First-principles data

Calculations on ZrI3 (space group Pmmn) with DFT (r2SCAN) yield a lattice parameter a of 6.695 Å and a length of lattice vector b of 13.137 Å. Experiment gives it a = 6.679, b = 12.594, c = 7.292 Å (293 K, diffraction, on the paper's own axes).
With PBE0, we obtain for rock-salt barium sulfide a lattice parameter a of 6.408 Å. Experiment gives it a = 6.39 Å (rock salt).
With BEEF-vdW, we obtain for chalcopyrite CdSnP2 (space group I-42d) a lattice parameter a of 6.012 Å and a c lattice constant of 11.755 Å. In experiments on CdSnP2 (I-42d), a = 5.9, c = 11.52 Å.
Calculations on RhPb (space group P6/mmm) with hybrid DFT (HSE06) yield a lattice parameter a of 5.673 Å and a c lattice constant of 4.436 Å. Measurements on it find a = 5.678, c = 4.428 Å (CoSn type, X-ray diffraction).